When alpha-quartz silica is calculated with LDA, the mean atomic volume is 12.3 Å³/atom. In experiments on it, the volume is 12.56 Å³/atom (298 K, diffraction).
We ran r2SCAN on MnS (manganese sulfide) [Cmc2₁] and found that its mean atomic volume is 21.4 Å³/atom. Experimentally, MnS (F-43m) has a volume of 21.95 Å³/atom (diffraction).
When Ba2Lu2Mn4O11 [Cmmm] is calculated with PBE+U, the mean atomic volume is 12.5 Å³/atom.
When TaGeSi [P4/mmm] is calculated with PBEsol, the mean atomic volume is 15.2 Å³/atom.
We ran LDA on bcc titanium and found that its mean atomic volume is 15.9 Å³/atom. When it is measured, the volume is 17.68 Å³/atom (298 K, diffraction).
When HfMo₂N₃ [P-6m2] is calculated with PBEsol, the mean atomic volume is 10.4 Å³/atom.
When NiTi [P4/mmm] is calculated with PBE, the mean atomic volume is 13.5 Å³/atom. In the lab, NiTi (P21/m) shows a volume of 13.69 Å³/atom (diffraction).
When ordered Ba₀.₅Sr₀.₅TiO₃ [Imm2] (under uniaxial strain of -1.2% in the [100] direction) is calculated with rigid-ion Morse (force field) (remark: doubtful), the mean atomic volume is 12.4 Å³/atom.
We ran MACE-MPA-0 (machine-learned potential) on LaPd₂Sb₂ [P4/nmm] (biaxially strained by +0.5% in the (100) plane) and found that its mean atomic volume is 23.4 Å³/atom.
We ran PET-OMAD-S (machine-learned potential) on YTaO₄ (yttrium tantalate) [C2/m] (under uniaxial strain of -1% in the [100] direction) and found that its mean atomic volume is 15.0 Å³/atom. Experimentally, unstrained YTaO4 (P2/c) has a volume of 12.21 Å³/atom (diffraction).
We ran PBE on TiSn [P-3m1] and found that its mean atomic volume is 24.4 Å³/atom.
When MnP-type chromium phosphide [Pnma] (biaxially strained by +0.75% in the (001) plane) is calculated with PBEsol, the mean atomic volume is 11.8 Å³/atom. Experimentally, unstrained CrP (Pnma) has a volume of 12.47 Å³/atom (diffraction).